Formula & Symmetry & System & Theory & Remark & Result & lab value \\
\hline
WVS4 (tungsten vanadium sulfide) & P-6m2 & - & PBE+D3(BJ) & - & unit cell dimension a 3.147 Å; c 11.86 Å; calculated density 5.930 g cm⁻³; avg. NN distance rNN 2.374 Å & - \\
dibismuth tritelluride & R-3m & - & PET-OMat-S+D3(BJ) (machine-learned potential) & - & c44 26.48 GPa; ν_VRH 0.312 & C44 25 GPa (Brillouin scattering near the c axis) \\
ScGaO3 & R32 & - & DFT-PBE & doubtful: it includes the strain energy of another functional's geometry & ΔHf -2.62 eV atom⁻¹ & - \\
Pd-Mg compound Pd2Mg3 & P-3m1 & at the lattice parameters of Pd2In3 & DFT-PBEsol & - & c-axis resistivity–mean free path product 10.10 10⁻¹⁶ Ω m² & - \\
H2CdO2 & - & sheet, +1% biaxial strain in its plane & PBEsol+SOC & - & VBM depth below vacuum 4.34 eV & - \\
PbSSe2Sn2 & P-3m1 & -2.4% biaxial strain parallel to (11-20) & DFT-PBEsol & - & average volume per atom 25.1 Å^3/atom & - \\
ZnFeAlO4 (zinc iron aluminum oxide) & Imma & - & PBE+U & - & average volume per atom 10.4 Å^3/atom & - \\
BGe6V10 & P-31m & - & DFT-PBE & - & unit cell dimension a 7.301 Å; c 4.946 Å & - \\